bismuth monotelluride (Fm-3m), biaxially strained by +0.75% in the (001) plane by GFN1-xTB (tight binding) → energy relative to the unstrained cell 2.513 meV/atom, mean in-plane stress, positive in tension 1.576 GPa
ruthenium tetroxide (C2/c), external pressure of 1.5 GPa by HSE06+D3 → calculated band gap 3.74 eV
RuZrTi2N4 (P-6m2) by r2SCAN-L → density of states within about 0.2 eV of the Fermi level 0.750 states/eV per atom
Ga2HfO5 (Cmcm) by revTPSS → mean electron mass 0.35 m_e
C42H24N16O2 (P-1) by rVV10 → energy of formation 0.01 eV/atom
Co2Ta (Fd-3m) by HSE06 → calculated band gap 0.00 eV
HfZrSe2Te2 (P2/m), -1.5% axial strain in the [100] direction by rVV10 → energy relative to the unstrained cell 0.840 meV/atom, uniaxial stress, positive in tension -0.625 GPa
Co4Ir2MoNb (Cmmm) by PBEsol → density of states within about 0.2 eV of the Fermi level 0.813 states/eV per atom, spin polarisation near the Fermi level 9.14 %, largest spin moment on one atom 0.144 μB
AgPd2Zn (Fm-3m) by LDA → volume 14.3 Å³/atom
Hf3CN2 (C2/m), ordered, space group C2/m, 50% unlike pairs by r2SCAN → energy of formation -1.78 eV/atom
Ta4WCrZr2C8 (P-1) by PBEsol+DMFT → largest lasting moment of a d shell in the paramagnet 1.632 μB, largest instantaneous moment of a d shell 2.426 μB
Co (Fm-3m), spins up-up-down-down by LDA → density of states within about 0.4 eV of the Fermi level 2.323 states/eV per atom, largest spin moment on one atom 0.005 μB, energy relative to the parallel start 153.1 meV per Co atom; vs measured: Co (cubic close-packed (fcc), nanocrystalline, Fm-3m): ordered moment = 1.8 μB (film, 21.6 nm, for Co, 300 K, SQUID magnetometry)
ZnCoIr2 (C2/m), all spins aligned parallel by PBEsol → density of states within about 0.4 eV of the Fermi level 1.172 states/eV per atom, spin polarisation near the Fermi level -19.10 %, largest spin moment on one atom 1.306 μB
InGe2Te3 (Immm), biaxially strained by -1.5% in the (001) plane by rMS-RPBEl → density of states within about 0.2 eV of the Fermi level 0.282 states/eV per atom
NiMg4O5 (C2/m), magnetic ordering: UUD by HSE06 → calculated band gap 5.36 eV
C10H22Cl4Se2Sn (C2/c), external pressure of 1 GPa by HSE06+D3 → calculated smallest direct gap 3.998 eV
BaO (P63mc) by r2SCAN → lattice constant a 4.468 Å, lattice constant c 11.27 Å, density 5.228 g/cm³, mean distance to the nearest neighbour 2.563 Å; vs measured: BaO (rock salt, Fm-3m): density = 6.001 g/cm³ (296 K, X-ray density)
Ca3GeO (Imma), +0.75% uniaxial strain along [010] by r2SCAN50 → calculated smallest direct gap 2.394 eV; vs measured: Ca3GeO (Imma): optical gap = 0.8 eV (from a Tauc plot for a direct gap, at room temperature, by diffuse reflectance, on a pressed powder)
IrCr3 (Pm-3n), biaxially strained by +3% in the (001) plane by mBEEF → volume 12.3 Å³/atom; vs measured: unstrained IrCr3 (Pm-3n): volume = 12.85 Å³/atom (diffraction)
CrZr2Hf3N6 (P2/m), +1% axial strain in the [100] direction by PET-OMat-S (machine-learned potential) → energy relative to the unstrained cell 0.947 meV/atom, uniaxial stress, positive in tension 2.704 GPa
Pt12MnTi3 (Im-3m), lattice parameters set to MnCr3Pt12 values by MACE-MPA-0 (machine-learned potential) → bulk modulus 266 GPa
GaMn (I-4m2) by TASK (remark: not the ground state) → calculated band gap 0.00 eV
NbTaHfN3 (P3m1) by WC → density of states within about 0.2 eV of the Fermi level 0.392 states/eV per atom
Mo2Co4NbTa (P-4m2) by r2SCAN-L (remark: doubtful: it includes the strain energy of another functional's geometry) → energy of formation 0.21 eV/atom
Sb4Se3 (R-3m), biaxially strained by +1.5% in the (0001) plane by rev-vdW-DF2 → volume 28.5 Å³/atom
NbHf4CN4 (R3m) by PBEsol → density of states within about 0.2 eV of the Fermi level 0.302 states/eV per atom
Nb2MoTe6 (C2/m), +1% biaxial strain in the (100) plane by LDA (remark: doubtful) → density of states within about 0.2 eV of the Fermi level 0.346 states/eV per atom
PbMo3Nb3Ge (R3), +3% axial strain in the [0001] direction by LDA → density of states within about 0.2 eV of the Fermi level 0.460 states/eV per atom
Ni3Nb (Pmmn), -1% axial strain in the [100] direction by PET-OMAD-S (machine-learned potential) → volume 11.9 Å³/atom; vs measured: unstrained Ni3Nb (Pmmn): volume = 12.44 Å³/atom (diffraction)
Zn4PbS5 (I4/mmm) by PBEsol → volume 18.1 Å³/atom
Al6Cu3Pt (P3m1) by BEEF-vdW → volume 15.5 Å³/atom
Ti3MoCo2Si3 (Amm2), -2% biaxial strain in the (001) plane by r2SCAN → volume 13.1 Å³/atom